Calculated properties

We ran PBEsol on Ge1 Sc5 Te4(100) surface [I4/m, No. 87] (9.1 Å thick) and found that its surface energy γ is 0.87 J/m^2. We ran HSE06 on C2 P1 Sb1 Ti4(11-20) surface [P-6m2, No. 187] (6.3 Å thick) and found that its DOS within ~0.2 eV of EF is 0.377 states/eV per atom. When Al3 Ga3 Y2(0001) surface [R-3m, No. 166] (9.3 Å thick) is calculated with MS0 (remark: doubtful), the DOS within ~0.2 eV of EF is 0.606 states/eV per atom. When a (100) film of Zr2ZnAl (about 11 Å thick ({110} on the underlying tetragonal axes), with In for the outermost Al) is calculated with AM05, the calculated band gap is 0.00 eV. We ran HSEsol on neutral v_Ta (site 3 of 7) in Nb3 Ta13 [Amm2, No. 38] (calculated in a cell of 32 atoms) (remark: doubtful) and found that its DOS within ~0.4 eV of EF is 0.961 states/eV per atom. When InGa3TeSe3 [P3m1] is calculated with HSE06+D3(BJ), the calculated widest DOS gap near the Fermi level EF is 1.217 eV and the calculated E_LUMO − E_HOMO is 1.217 eV. We ran HSE06 on Zn substituting for Ga in ZrAuGaSn [Pmmm] (1 in 8) and found that its DOS within ~0.4 eV of EF is 0.340 states/eV per atom. When Pt1 Rh1 Sr4 [C2/c, No. 15] is calculated with r2SCAN, the lattice constant a is 9.731 Å, the lattice constant b is 14.18 Å, the cell parameter along the c axis is 6.891 Å, the ρ_calc is 5.529 g/cc, the nearest-neighbor distance averaged over all atoms is 3.095 Å and the interaxial angle β in the conventional cell is 125.0 deg. When Sc substituting for Ni in B2 NiAl [Pm-3m] (1 in 16) is calculated with r2SCAN, the DOS within ~0.4 eV of EF is 0.477 states/eV per atom. When Br5 Cl1 Cs2 Ir1(100) surface [I4mm, No. 107] (14.7 Å thick) is calculated with PBEsol, the surface energy γ is 0.11 J/m^2. We ran HSE03 on neutral Cu_Sb (site 3 of 3) in Ag1 Cu3 Sb4 Sr2 [P-4m2, No. 115] (calculated in a cell of 40 atoms) and found that its DOS within ~0.4 eV of EF is 0.246 states/eV per atom. When Au5Cu6Zn [Immm] is calculated with PBEsol, the DOS within ~0.4 eV of EF is 0.297 states/eV per atom, the VRH shear modulus G is 37.17 GPa, the VRH Young's modulus is 103.7 GPa, the Poisson's ratio (Voigt–Reuss–Hill average) is 0.396, the longitudinal wave speed cL in a polycrystal is 3.893 km/s and the isotropic aggregate VS is 1.619 km/s. Measurements on ZnP2 (P21/c) find a hole mass of 4.27 m_e (along a, exciton reflectivity and transmission spectra). We ran r2SCAN on zinc diphosphide (ZnP2) [Pna2_1, No. 33] (remark: doubtful) and found that its harmonic mean of the directional hole effective masses is 0.411 m₀. We ran r2SCAN on Tc1 V1(110) surface [Pm-3m, No. 221] (4.2 Å thick) and found that its surface energy γ is 3.06 J/m^2. We ran HSE06 on Ac1 B1 Li2 S4(100) surface [I-42m, No. 121] (9.5 Å thick) and found that its nearest-neighbor distance averaged over all atoms is 2.179 Å, its geometric slab thickness excluding atomic radii is 8.876 Å and its minimum interatomic distance is 1.921 Å. We ran PBEsol on the (100) surface of BaPd2Ag4 [I4/mmm] (10.5 Å film) and found that its DOS within ~0.2 eV of EF is 0.371 states/eV per atom. We ran r2SCAN on Br_S (6-fold site) in Nb3 S4 [P6_3/m, No. 176] (on 1 of 16 sublattice sites) and found that its DOS within ~0.4 eV of EF is 0.398 states/eV per atom. We ran WC on S_Cl (site 2 of 3) in Cl3 Rb1 [P-1, No. 2] (on 1 of 18 sublattice sites) and found that its total spin moment per cell is 1 Bohr magnetons and its max. atomic spin moment ms is 0.641 Bohr magnetons. When a 2D slab of CdCl2-type cadmium bromide (3-layer stack) is calculated with r²SCAN+D3(BJ), the ionisation energy is 7.58 eV. When neutral v_Mo in Al3 Mo1 Ru4 [P4/mmm, No. 123] (32-atom simulation cell, with respect to the elemental phases) is calculated with PBEsol, the formation energy E_f is 3.89 eV. When Cu2 Te3 Zr1 [C2/m, No. 12] is calculated with BEEF-vdW (remark: doubtful: it includes the strain energy of another functional's geometry), the enthalpy of formation is -0.49 eV atom⁻¹. When Cr5 N4 Nb3 [P4mm, No. 99] is calculated with r2SCAN (remark: doubtful), the lattice constant a is 3.012 Å and the cell parameter along the c axis is 14.66 Å. When neutral H_i in Mg3 Ru1 Sc4 [P4/mmm, No. 123] (calculated in a cell of 32 atoms) is calculated with r2SCAN, the maximum host-atom displacement Δr_max is 0.072 Å. When Ag1 In1 Te3 Zr1(010) surface [P2_1/m, No. 11] (6.1 Å thick) is calculated with LDA, the work function is 4.93 eV.